Computed values

According to PET-OMAD-S (machine-learned potential), NbW2CN2 (P3m1) has an atomic volume of 10.4 Å³ per atom.

According to DFT-PBEsol, ordered Cd0.5Zn0.5Se (P6_3mc) ((0001) biaxial strain, ε = +3%) has an atomic volume of 26.2 Å³ per atom.

At the DFT-PBEsol level, Si2CN4 (Aea2) ((001) biaxial strain, ε = +2.4%) shows an atomic volume of 13.8 Å³ per atom.

According to PET-MAD-S 1.6+D3(BJ) (machine-learned potential), MoSeS (P-3m1) (+1.2% biaxial strain in the (0001) plane) has an atomic volume of 19.7 Å³ per atom.

Measurements on HfO2 (P21/c) find a volume of 11.53 Å³/atom (diffraction). According to DFT (LDA), t-hafnia has an atomic volume of 10.5 Å³ per atom.

Experimentally, Cu3Pd (Pm-3m) has a volume of 12.56 Å³/atom (diffraction). According to DFT (LDA), Cu3Au-type Cu3Pd has an atomic volume of 11.8 Å³ per atom.

According to DFT-PBEsol, ordered Sc0.25Al0.75N (Cm) has an atomic volume of 11.3 Å³ per atom.

At the PET-OMAD-S (machine-learned potential) level, HfC (P63mc) shows an atomic volume of 15.6 Å³ per atom.

As measured, unstrained Bi2S3 (Pnma) has a volume of 25.11 Å³/atom (diffraction). At the r²SCAN+D3(BJ) level, stibnite-type bismuth(III) sulfide ((001) biaxial strain, ε = +1.2%) shows an atomic volume of 25.4 Å³ per atom.

Measurements on NbSrO3 (Pnma) find a volume of 13.07 Å³/atom (diffraction). According to SevenNet-l3i5 (machine-learned potential), cubic NbSrO3 has an atomic volume of 13.7 Å³ per atom.

According to DFT-PBEsol, ordered ZnSe0.5Te0.5 (R3m) has an atomic volume of 25.0 Å³ per atom.

When Ag (Fm-3m) is measured, the volume is 17.05 Å³/atom (293 K, diffraction). According to DFT-PBEsol, bcc silver has an atomic volume of 16.8 Å³ per atom.

According to PBE+D4, AlIn2AsSb2 (Imm2) (1.5 GPa) has an atomic volume of 29.8 Å³ per atom.

According to DFT (LDA), GeSi5 (Imm2) (2 GPa) has an atomic volume of 19.8 Å³ per atom.

At the MACE-MPA-0 (machine-learned potential) level, NiPd2PtSi4 (Pm) ((001) biaxial strain, ε = -0.75%) shows an atomic volume of 14.1 Å³ per atom.

According to PET-OMat-S (machine-learned potential), BiCsO3 (Pm-3m) has an atomic volume of 17.3 Å³ per atom.